DFT results

DFT-PBE run on PbSeSnTe (space group Pmm2) finished: E_form = -0.39 eV/atom
DFT (LDA) run on GeN4Si2 (space group Pm), uniaxial strain ∥ [010]: -1% finished: calculated electronic band gap = 3.87 eV
DFT (r2SCAN) run on tantalum niobium oxide (TaNbO5) (space group Cm), (001) in-plane biaxial strain of -1.5% finished: CBM effective mass = 0.82 m0
PET-OMat-S (machine-learned potential) run on Ge3Si3N8 (space group C2), +1% biaxial strain in the (010) plane finished: volume = 10.8 A^3/atom
DFT-PBEsol run on ReSSe, 2D slab, in the WSSe lattice finished: density of states at the Fermi level = 1.215 states/eV per atom
MACE-MPA-0 (machine-learned potential) run on Pb2SeTe (space group P4/mmm) finished: lowest optical-branch frequency at the BZ center (negative for an imaginary mode) = -52.31 1/cm
DFT-PBE run on α-Ti, +1.8% shear deformation between [0001] and [1-100] finished: electronic density of states near the Fermi level (within about 0.2 eV) = 1.058 states/eV per atom, average Fermi velocity = 2.729 10⁵ m/s
DFT (LDA) run on lithium tantalum niobium oxide (Li2TaNbO6) (space group R-3) finished: hole effective mass mh* harmonically averaged over directions = 1.688 m0
DFT-PBEsol run on Ti-Ga compound Ti5Ga4 (space group P63/mcm), uniaxial strain ∥ [0001]: +3% finished: volume = 15.9 A^3/atom [experimental value: unstrained Ti5Ga4 (P63/mcm): volume = 16.21 Å³/atom (diffraction)]
DFT-PBE run on PtS2, sheet, on the lattice of PtSe2 finished: ionization potential (IP) = 6.24 eV
DFT-PBE run on hafnium tin oxide (HfSn3O8) (space group Immm) finished: calculated direct band gap = 1.550 eV
rev-vdW-DF2 run on Mo4S5Se3 (space group P3m1), +2% biaxial strain in the (0001) plane, other dimensions held finished: average nearest-neighbor distance ⟨dNN⟩ = 2.459 Å, minimum first-shell coordination distance d_min of Mo = 2.427 Å, longest Mo–neighbour distance in the first coordination sphere = 2.544 Å
DFT-PBE run on wurtzite BP (space group P63mc), uniaxial strain ∥ [11-20]: +3% finished: volume = 12.0 A^3/atom [experimental value: unstrained BP (F-43m): volume = 11.68 Å³/atom (diffraction)]
SevenNet-l3i5+D3(BJ) (machine-learned potential) run on AsGa5P4 (space group R3m) finished: volume = 20.6 A^3/atom
LDA (VWN) run on STeW (space group P-6m2), (0001) in-plane biaxial strain of -2.4% (remark: doubtful: the gap is so narrow that the bands may be crossed or inverted) finished: calculated direct band gap = 0.565 eV
DFT (LDA) run on sodium cesium telluride (NaCsTe) (space group P4/nmm) (remark: doubtful) finished: hole effective mass mh* harmonically averaged over directions = 0.901 m0
DFT-PBE run on Pt3NiAl4 (space group R3), +1.5% uniaxial strain along [11-20] finished: volume = 14.4 A^3/atom
rSCAN run on Ag2GeS3 (space group Cmc21) finished: E_form = -0.31 eV/atom [experimental value: formation enthalpy = -198 kJ/mol (298 K, EMF)]
PBE0@PBE run on tungsten molybdenum sulfide (WMo3S8) (space group P-6m2) finished: calculated direct band gap = 2.943 eV
DFT-PBE run on Ge3As4 (space group P63/m) (remark: doubtful: it includes the strain energy of another functional's geometry) finished: E_form = 0.20 eV/atom
DFT (LDA) run on TaTiSi2 (space group P21/m), on the lattice of HfTiSi2 finished: electronic density of states near the Fermi level (within about 0.2 eV) = 0.585 states/eV per atom
DFT-PBEsol run on Cl3P3Sb2V2 (space group Pmm2), external pressure of 2 GPa finished: lattice constant a = 3.324 Å, cell parameter along the b axis = 8.925 Å, lattice constant c = 6.915 Å, calculated density = 4.409 g/cm³, average nearest-neighbor distance ⟨dNN⟩ = 2.359 Å, minimum first-shell coordination distance d_min of Sb = 2.633 Å
HSE06@PBE run on barium aluminum zirconium oxide (BaAl2ZrO6) (space group Imm2) finished: calculated direct band gap = 5.249 eV
SevenNet-0 (machine-learned potential) run on Mo-Pt-Cu compound Mo2Pt2Cu (space group I4mm) finished: K0 = 217 GPa